Ba2Hf2N3H3 in P-4m2 was studied in PBE, where its calculated smallest direct gap equals 1.836 eV.
SrTiO3 in Amm2 (at 1.5 GPa) was studied in HSEsol, where its calculated smallest direct gap equals 3.607 eV. Experimentally, SrTiO3 (Pm-3m) at ambient pressure has a smallest direct gap of 3.74 eV (photoelectrolysis quantum efficiency).
Within B3LYP, MgSiN<sub>2</sub> in P3m1, No. 156 (lattice fixed to that of MgGeN<sub>2</sub>) is found to have a calculated smallest direct gap of 2.643 eV. When MgSiN2 (Pna21) is measured, the smallest direct gap is 6.35 eV (film, optical transmittance).
A 2D sheet of ZnAl<sub>2</sub>Se<sub>4</sub> was studied in HSE06@PBE, where its calculated smallest direct gap equals 2.322 eV.